Simulation summary

rhombohedral Sb2SSeTe (space group No. 160) by rVV10 → computed minimum direct band gap 0.522 eV
BaAl2HfO6 (space group P4/mmm) by DFT-PBEsol → crystallographic density Dx 7.497 g/cc, average nearest-neighbor distance 1.989 Å, a-axis length 3.727 Å, length of lattice vector c 7.427 Å, average nearest-neighbor distance at the 12-coordinate Ba site 2.774 Å
trigonal SiGe (space group No. 164) by DFT-PBEsol (remark: without LO-TO splitting) → highest-frequency Γ mode without LO–TO splitting 479 cm-1 [experimental value: Si0.5Ge0.5 (diamond-type random alloy, Fd-3m): highest zone-centre phonon 490 cm⁻¹ (film, 300 K, Raman scattering)]
triclinic Ca5Co3Ge4O16 (space group No. 2) by PBE+U → a-axis length 5.116 Å, cell length b 6.539 Å, length of lattice vector c 11.42 Å
HfZr (space group P-6m2) by PET-MAD-S 1.6 (machine-learned potential) → cell volume per atom 23.0 Å³ per atom
MoO3-II (space group P21/m) by r²SCAN+rVV10 → bulk modulus B0 61 GPa
AuHO (space group Aem2), -2.4% biaxial strain in the (100) plane, other dimensions held by PBE+D3(BJ) → computed E_gap 0.18 eV
tetragonal MnFeCo2 (space group No. 99), -1% axial strain in the [100] direction by DFT-r2SCAN → DOS near EF (about ±0.2 eV) 0.772 states/eV per atom, ⟨vF⟩ 3.163 10⁵ m/s, degree of spin polarisation around EF -25.76 %, maximum local spin moment 2.903 μ_B
tetragonal Zn3SiO5 (space group No. 129), (001) plane strained biaxially by -0.5% by DFT-PBE → electron effective mass 0.28 mₑ
CdF2 (space group P42/mnm), -1.2% biaxial strain in the (001) plane by PBE0@PBE → computed E_gap 5.66 eV [experimental value: unstrained CdF2 (cubic fluorite, Fm-3m): band gap 8.0 eV]
trigonal RuCoNiAl6 (space group No. 156) by DFT-PBE → cell volume per atom 15.8 Å³ per atom
cubic SiSn (space group No. 221) by DFT-PBEsol → formation enthalpy 0.38 eV per atom